CoPa2O6 (space group #60) by r2SCAN+U => formation energy -3.38 eV/atom
CuAl3O6 (space group R3) by DFT-PBE => formation energy -2.28 eV/atom
thallium calcium bromide (space group #62) by r2SCAN+rVV10 => formation energy -1.78 eV/atom
MnRhTe (space group F-43m) by DFT (r2SCAN) => formation energy -0.45 eV/atom
HgMnF6 (space group #148) by DFT-PBE => formation energy -2.01 eV/atom
KScH2As2O8 (space group #15) by r2SCAN+rVV10 => formation energy -1.94 eV/atom
PtSi4P2 (space group Cm) by hybrid DFT (HSE06) => formation energy -0.39 eV/atom
Sr3CoFeO7 (space group #107) by r2SCAN+U => formation energy -2.25 eV/atom
YbSbO4 (space group I41md) by hybrid DFT (HSE06) => formation energy -2.22 eV/atom
K2CuF5 (space group #62) by DFT (r2SCAN) => formation energy -2.44 eV/atom
TiVNi2Ga2 (space group #194) by DFT (r2SCAN) => formation energy -0.42 eV/atom
cobalt diphosphide (space group #14) by DFT-PBE => formation energy -0.57 eV/atom
barium diazide (space group #11) by r2SCAN+rVV10 => formation energy -0.29 eV/atom [experimental value: formation enthalpy -22.3 kJ/mol (298.15 K)]
Ag2SiTe3 (space group Imm2) by r2SCAN+rVV10 => formation energy -0.04 eV/atom
Y2Th5O13 (space group #1) by DFT (r2SCAN) => formation energy -4.06 eV/atom
Tl2MgNiCl6 (space group #164) by r2SCAN+rVV10 => formation energy -1.50 eV/atom
dicobalt trisulfide (space group #146) by DFT (r2SCAN) => formation energy -0.37 eV/atom [experimental value: Co2S3 (phase not stated): formation enthalpy -51 kcal/mol, or -0.442 eV/atom (298 K)]
BF3 (space group P63/m) by r2SCAN+D4 => formation energy -3.00 eV/atom
RbAlSe2 (space group #122) by r2SCAN+rVV10 => formation energy -1.29 eV/atom
Zr2I3Cl (space group P21/m) by r2SCAN+rVV10 => formation energy -1.25 eV/atom
Cs2CuF6 (space group #139) by DFT (r2SCAN) => formation energy -2.22 eV/atom
BaCuO2I (space group #63) by hybrid DFT (HSE06) => formation energy -1.50 eV/atom
CsCd4As3 (space group #123) by r2SCAN+rVV10 => formation energy -0.36 eV/atom
silver(I) perrhenate (space group #74), ISPIN = 1 by DFT (r2SCAN) => formation energy -1.37 eV/atom [experimental value: AgReO4 (I41/a): formation enthalpy -735.8 kJ/mol (evaluated thermochemical data)]
Ba2LaCuTe4 (space group #122) by DFT-PBE => formation energy -1.37 eV/atom
Zr3Pt3Sb4 (space group #220) by DFT (r2SCAN) => formation energy -0.91 eV/atom
K4BeSb2 (space group #166) by hybrid DFT (HSE06) => formation energy -0.42 eV/atom
LaFe2AsF4 (space group #5) by r2SCAN+U => formation energy -2.53 eV/atom
Mn2MoO4 (space group #91) by r2SCAN+U => formation energy -2.00 eV/atom
LiHgBr3 (space group Pnma) by r2SCAN+rVV10 => formation energy -0.96 eV/atom
KAu2I3 (space group #12) by r2SCAN+rVV10 => formation energy -0.53 eV/atom
ZrMnB4 (space group Pbam) by DFT (r2SCAN) => formation energy -0.70 eV/atom